DFT results

Calculations on In6AlGaP2Sb6 (Imm2) with WC yield a formation energy referenced to the Amm2 phases of In3GaPSb3 and In3AlPSb3 of 0.279 meV atom⁻¹.

Calculations on ZrSnSSe3 (Cm) with DFT-LDA (remark: doubtful: it includes the strain energy of another functional's geometry) yield a ΔEf of -0.88 eV atom⁻¹.

Calculations on a freestanding sheet of MgSn5O6 with HSE (remark: doubtful) yield a VBM depth below vacuum of 5.99 eV.

With PBE+D3(BJ), we obtain for a (11-20)-oriented surface of GaAlNP (R3m) (5.3 Å film) (remark: doubtful: it includes the strain energy of another functional's geometry) a specific surface energy of 1.06 J/m².

With RPBE, we obtain for oxygen-site fluorine (next to 2 Ta) in YTaO4 (P21) (12.5% F) a calculated maximum bandgap in the neighbourhood of the Fermi energy of 3.332 eV and a calculated HOMO-LUMO gap of 0.032 eV. Experiment gives YTaO4 (P2/c) an optical gap of 5.1 eV (at an unstated temperature, from absorption and luminescence, on a powder).

With r²SCAN, we obtain for a neutral Cl vacancy in a sheet of AlCl3 (32-atom cell) a VBM depth below vacuum of 5.21 eV.

With GGA-PBE, we obtain for a (11-20)-oriented surface of Pb2SSe (P3m1) (5.0 Å film) a specific surface energy of 0.15 J/m².

With HSE06@PBE, we obtain for In4Se3S (Pmn21) a calculated band-gap energy of 1.11 eV.

With PBE+rVV10L, we obtain for a (001)-oriented surface of MgZr2O5 (Cmcm) (10.4 Å film) a VBM depth below vacuum of 5.37 eV.

With PBE+D4, we obtain for Hg4TeSe3 (P-43m) a maximum zone-centre vibrational frequency of the computational cell of 163.2 1/cm and a formation energy referenced to the F-43m phases of HgTe and HgSe of 7.339 meV atom⁻¹.

Calculations on As substituting for P in zinc-blende GaP (F-43m) (1 in 16) with HSE06@PBE yield a calculated maximum bandgap in the neighbourhood of the Fermi energy of 2.174 eV and a calculated HOMO-LUMO gap of 2.174 eV. When undoped GaP (F-43m) is measured, the band gap is 2.26 eV (300 K).

Calculations on the (110) surface of zinc-blende SiGe (F-43m) (3.9 Å film, hydrogen-capped) with GGA-PBEsol yield an electron affinity of 2.87 eV.

With PW91, we obtain for a (10-10)-oriented surface of wurtzite AlN (10.8 Å film) a VBM depth below vacuum of 5.70 eV. When AlN (P63mc) is measured, the ionisation energy is 9.5 eV (air-exposed epitaxial film, unchanged after sputter and anneal, synchrotron ARUPS).

With DFT-LDA, we obtain for a (001)-oriented surface of CrB-type CaSi (9.7 Å film) (remark: doubtful: it includes the strain energy of another functional's geometry) a specific surface energy of 1.02 J/m².

With r²SCAN, we obtain for tellurium-site bromine (next to 1 Cd and 3 Hg) in Cd2HgSTe2 (P3m1) (1 in 8) an a-axis length of 4.487 Å, a unit-cell edge length c of 11.12 Å, an average distance from the dopant site to its 4 nearest neighbors of 2.998 Å and a relative change in volume per atom of 1.130 %.

Calculations on a (110)-oriented surface of Au5Ag (C2/m) (10.9 Å film) with r²SCAN yield a density of electronic states g(E) within roughly 0.2 eV on either side of the Fermi level of 0.281 states/eV per atom.

With PET-OMat-S (machine-learned potential), we obtain for a (10-10)-oriented surface of GaAl (R-3m) (8.3 Å film) a specific surface energy of 0.59 J/m².

With DFT-LDA, we obtain for neutral antisite selenium on the tellurium sublattice in PbCdSeTe (R3m) (under +3% of biaxial strain in the (0001) plane (on the ordered crystal's own axes), 28-atom cell, from the pure elements) an E_f of -0.23 eV.

Calculations on a (100)-oriented surface of ZrGa3 (I4/mmm) (7.8 Å film) with SevenNet-l3i5 (machine-learned potential) yield a specific surface energy of 1.22 J/m².

With GGA-PBE, we obtain for oxygen-site chlorine (next to 2 Zr) in Ba2ZrNbO6 (P4/mmm) (16.7% Cl) a density of electronic states g(E) within roughly 0.4 eV on either side of the Fermi level of 0.347 states/eV per atom.

With GGA-PBEsol, we obtain for ZrTiSi2O8 (P1) a calculated density of 2.449 g/cm³, a nearest-neighbor distance averaged over all atoms of 1.707 Å, an a-axis length of 5.073 Å, a b-axis lattice constant of 5.273 Å, a unit-cell edge length c of 9.348 Å and an average bond length from Ti to its 4 closest atoms of 1.802 Å.

Calculations on a (11-20)-oriented surface of CdSiN2 (R3m) (4.7 Å film) with GGA-PBE (remark: doubtful: it includes the strain energy of another functional's geometry) yield a specific surface energy of 0.62 J/m².

With MACE-MPA-0 (machine-learned potential), we obtain for SrCaCl4 (R-3m) a ΔEf of -2.54 eV atom⁻¹.

With GGA-PBEsol, we obtain for aluminum-site silicon in C11b Cr2Al (11.1% Si) a density of electronic states g(E) within roughly 0.4 eV on either side of the Fermi level of 0.766 states/eV per atom.